When hafnon (HfSiO<sub>4</sub>) (at 12 GPa) is calculated with PBEsol (remark: doubtful), the hole effective mass (harmonic mean over directions) is 2.153 m0.

When β-Li<sub>3</sub>Sb (+1% uniaxial strain along [111], other dimensions held) is calculated with revTPSS, the total energy per atom referenced to zero strain is -0.199 meV/atom and the uniaxial normal stress (compression negative) is 1.047 GPa.

When monoclinic WMo (space group P2<sub>1</sub>/m) is calculated with PBEsol, the average W-site bond length (14 nearest neighbors) is 2.901 Å.

We ran PBEsol on antifluorite Mg2Sn (space group Fm-3m) (at 0.5 GPa) and found that its Poisson's ratio (Voigt–Reuss–Hill average) is 0.238, its longitudinal acoustic velocity (polycrystalline average) is 4.819 km s⁻¹, its polycrystalline transverse sound velocity is 2.827 km s⁻¹ and its Debye temperature from elastic constants is 318.1 K. In experiments on Mg2Sn (Fm-3m) at ambient pressure, the Debye temperature is 340 K (from elastic constants, from measured elastic constants).

We ran r2SCAN on zinc-blende BP (space group F-43m) and found that its volume per atom is 11.6 Å³/atom. Measurements on BP (F-43m) find a volume of 11.68 Å³/atom (diffraction).

We ran PBEsol on orthorhombic VNbCN (space group Pmm2) and found that its minimum optical phonon frequency ω<sub>min</sub> at the Γ point (imaginary modes negative) is 219.8 cm^-1.

When rock-salt TiC (+1.6% biaxial strain in the (110) plane) is calculated with PBEsol, the volume per atom is 10.1 Å³/atom. Experiment gives unstrained TiC (Fm-3m) a volume of 10.13 Å³/atom (diffraction).

When hexagonal TiB<sub>2</sub> (+2% biaxial strain in the (0001) plane, other dimensions held) is calculated with r2SCAN, the minimum optical phonon frequency ω<sub>min</sub> at the Γ point (imaginary modes negative) is 491.4 cm^-1, the phonon resistivity ρ<sub>ph</sub> perpendicular to c at T = 300 K is 7.855 uOhm cm, the phonon-limited electrical resistivity ρ<sub>c</sub> at 300 K is 9.356 uOhm cm, the λ<sub>e</sub>-ph is 0.124 and the electron mean free path at 300 K is 34.43 nm. When unstrained TiB2 (P6/mmm) is measured, the resistivity is 7.4 μΩ cm (polycrystal, 99% dense, 298 K, four-point ac impedance) and the resistivity is 6.5 μΩ cm (single crystal, along c, 293 K).

We ran HSE06@PBE on pyrite-type MgTe<sub>2</sub> and found that its calculated band gap E<sub>g</sub> is 1.68 eV.

We ran PBEsol on tetragonal SrIn<sub>4</sub> (space group I4/mmm) and found that its DOS within ~0.2 eV of E<sub>F</sub> is 0.274 states/eV per atom.

We ran r2SCAN on trigonal NbVSi (space group P3m1) and found that its formation enthalpy is 0.03 eV/atom.

We ran HSE06@PBE on rhombohedral ZnGeN<sub>2</sub> (space group R-3m) and found that its calculated direct gap E<sub>g</sub>,dir is 2.109 eV. When ZnGeN2 (Pna21) is measured, the band gap is 3.2 eV (powder, diffuse reflectance at room temperature).

We ran PET-OMAD-S (machine-learned potential) on Na2HI (space group P4/mmm) and found that its volume per atom is 27.0 Å³/atom.

We ran PBEsol on tetragonal Sc<sub>3</sub>GaN<sub>4</sub> (space group I4/mmm) and found that its bulk modulus B<sub>0</sub> is 211 GPa.

When cubic KTaO<sub>3</sub> (-1.2% biaxial strain in the (001) plane) is calculated with SCAN, the calculated band gap E<sub>g</sub> is 2.59 eV. Experiment gives unstrained KTaO3 (Pm-3m) a band gap of 3.4 eV.

We ran PBEsol on rhombohedral ScAlN<sub>2</sub> (space group R-3m) (+1.12% shear strain between [0001] and [11-20]) and found that its G<sub>VRH</sub> is 160.5 GPa, its Young's modulus (Voigt–Reuss–Hill average) is 391.4 GPa, its total energy per atom referenced to zero strain is 0.546 meV/atom, its shear component of the stress tensor is 1.609 GPa and its Poisson's ratio (Voigt–Reuss–Hill average) is 0.220.

When tetragonal NbRuRhCu (space group P4mm) (on the lattice of NbRuRhAl) is calculated with r2SCAN, the DOS within ~0.2 eV of E<sub>F</sub> is 0.542 states/eV per atom, the avg. Fermi velocity v<sub>F</sub> is 3.924 10⁵ m/s, the direction-averaged Drude plasma frequency is 4.275 eV, the bare in-plane plasma frequency ω<sub>p</sub>,ab is 4.784 eV, the Drude plasma frequency for light polarized along c is 3.010 eV and the product of resistivity and electron mean free path, averaged over directions is 14.03 10⁻¹⁶ Ω m².

When palladinite (PdO) is calculated with PET-OMAD-S (machine-learned potential), the C<sub>44</sub> is 29.07 GPa, the Poisson's ratio (Voigt–Reuss–Hill average) is 0.405, the longitudinal acoustic velocity (polycrystalline average) is 5.066 km s⁻¹, the polycrystalline transverse sound velocity is 2.028 km s⁻¹ and the Debye temperature from elastic constants is 296.2 K.

We ran LDA on TaW (space group Pm-3m) (1 + 1 superlattice) and found that its calculated band gap E<sub>g</sub> is 0.00 eV.

When B1 CaSe (at 6 GPa) is calculated with GW (G0W0@PBE), the calculated direct gap E<sub>g</sub>,dir is 4.362 eV. Measurements on CaSe (Fm-3m) at ambient pressure find a smallest direct gap of 4.9 eV.

When CaH2 (space group Fm-3m) is calculated with PBEsol, the G<sub>VRH</sub> is 32.69 GPa, the Young's modulus (Voigt–Reuss–Hill average) is 79.40 GPa, the C<sub>11</sub> is 95.11 GPa, the C<sub>12</sub> is 21.92 GPa, the C<sub>44</sub> is 30.32 GPa and the Poisson's ratio (Voigt–Reuss–Hill average) is 0.214.

When oldhamite (CaS) (-0.8% biaxial strain in the (111) plane) is calculated with PBE+D3, the calculated band gap E<sub>g</sub> is 2.28 eV. Experimentally, unstrained CaS (Fm-3m) has a band gap of 4.41 eV.

We ran PBEsol on rock-salt LaSe (+1% biaxial strain in the (001) plane) (remark: without LO-TO splitting) and found that its highest phonon wavenumber at q = 0 (without LO–TO splitting) is 189 cm^-1.

When CdZnSeTe (space group P3m1) is calculated with PBEsol, the C<sub>44</sub> is 15.25 GPa, the Poisson's ratio (Voigt–Reuss–Hill average) is 0.339, the longitudinal acoustic velocity (polycrystalline average) is 3.538 km s⁻¹, the polycrystalline transverse sound velocity is 1.747 km s⁻¹ and the Debye temperature from elastic constants is 192.1 K.

We ran vdW-DF on Al (-2% uniaxial strain along [001]) and found that its ρλ figure of merit for basal-plane transport is 5.067 10⁻¹⁶ Ω m², its c-axis resistivity scaling figure of merit (ρ<sub>0λ</sub>) is 5.267 10⁻¹⁶ Ω m² and its uniaxial normal stress (compression negative) is -1.495 GPa.

We ran EAM (force field) on gamma-TiCu (space group P4/nmm) (+2% biaxial strain in the (001) plane) and found that its total energy per atom referenced to zero strain is 2.658 meV/atom and its average in-plane stress (tensile positive) is 1.387 GPa.

We ran r2SCAN on Zr3NbN4 (space group Pm-3m) and found that its DOS within ~0.2 eV of E<sub>F</sub> is 0.403 states/eV per atom.

We ran r2SCAN on Ta2Co (space group I4/mcm) and found that its DOS within ~0.2 eV of E<sub>F</sub> is 0.836 states/eV per atom, its direction-averaged Drude plasma frequency is 3.707 eV, its bare in-plane plasma frequency ω<sub>p</sub>,ab is 3.772 eV, its Drude plasma frequency for light polarized along c is 3.574 eV, its product of resistivity and electron mean free path, averaged over directions is 12.29 10⁻¹⁶ Ω m² and its ρλ figure of merit for basal-plane transport is 12.11 10⁻¹⁶ Ω m².

We ran PBEsol on CsCl-type TiRu (at 1.5 GPa) and found that its λ<sub>e</sub>-ph is 0.139 and its electron mean free path at 300 K is 34.43 nm.

We ran PBEsol on zinc-blende BeSe (space group F-43m) (at 6 GPa) and found that its mean κ<sub>lat</sub> (T = 300 K) is 128.8 W/(m K) and its directionally averaged lattice thermal conductivity at 300 K without isotope scattering is 286.4 W/(m K).

We ran HSE06@PBE on monoclinic BaSrCd<sub>4</sub>As<sub>4</sub> (space group C2/m) and found that its calculated band gap E<sub>g</sub> is 0.85 eV.

We ran PET-OMAD-S (machine-learned potential) on trigonal Ga<sub>2</sub>AlN<sub>3</sub> (space group P3m1) (-1% biaxial strain in the (0001) plane) and found that its total energy per atom referenced to zero strain is 3.049 meV/atom and its average in-plane stress (tensile positive) is -4.478 GPa.